DFT results

- ordered GaP₀.₂₅Sb₀.₇₅ (Pmm2, No. 25): DFT (r2SCAN) theoretical smallest direct gap 0.322 eV
- ordered Al₀.₅In₀.₅N (Cm, No. 8), (001) plane strained biaxially by +1.5%: DFT-PBEsol cell volume per atom 13 Å^3/atom
- lanthanum bismuth aluminum oxide LaBiAl₂O₆ (I4̄2m, No. 121): DFT (r2SCAN) theoretical band gap 3.0 eV
- RuPBr (P6̄m2, No. 187): rVV10 cell volume per atom 22 Å^3/atom
- Ag-Cu-Sn compound Ag₅CuSn₂ (P2₁/m, No. 11), +2.4% [001] uniaxial strain, lateral dimensions fixed: DFT-PBEsol average distance from each atom to its closest neighbor 2.860 angstrom, shortest Ag–neighbor distance in the first coordination shell 2.823 angstrom, distance from Ag to its farthest first-shell neighbor 3.154 angstrom
- alpha-NaOH: DFT-PBE cell volume per atom 11 Å^3/atom [lab value: NaOH (P21/m): volume = 10.98 Å³/atom (diffraction)]
- indium gallium aluminum selenide In₂GaAlSe₆ (P6̄m2, No. 187): DFT-PBE (remark: without LO-TO splitting) top zone-centre optical mode 331 1/cm
- barium strontium titanium oxide BaSrTi₂O₆ (P4mm, No. 99): DFT-PBEsol lowest q = 0 optical phonon frequency ν_opt (minus sign if imaginary) -97.64 1/cm, relative permittivity εr (electronic contribution, averaged over directions) 6.332, direction-averaged n(0) 2.516 [lab value: Ba0.5Sr0.5TiO3 (alloy, Pm-3m): electronic permittivity = 5.72 (298 K, square of refractive index, film deposited at 40% OMR, refractive index squared), refractive index = 2.37 (film, at 600 nm, 298 K)]
- ordered Hf₀.₅Ti₀.₅N (C2, No. 5), (001) plane strained biaxially by -2.4%: DFT (r2SCAN) DOS within ~0.4 eV of EF 0.365 states/eV per atom
- WMo3 (P-1): EAM (force field) compression modulus 292 GPa
- calcium zinc oxide CaZnO₂ (I4₁/amd, No. 141): DFT (LDA) (remark: doubtful) mh* (harmonic average over directions) 1.151 m₀
- MnTiO3 (R3c), -0.75% biaxial strain in the (0001) plane: DFT-PBEsol cell volume per atom 10 Å^3/atom [lab value: unstrained MnTiO3 (R-3): volume = 10.89 Å³/atom (diffraction)]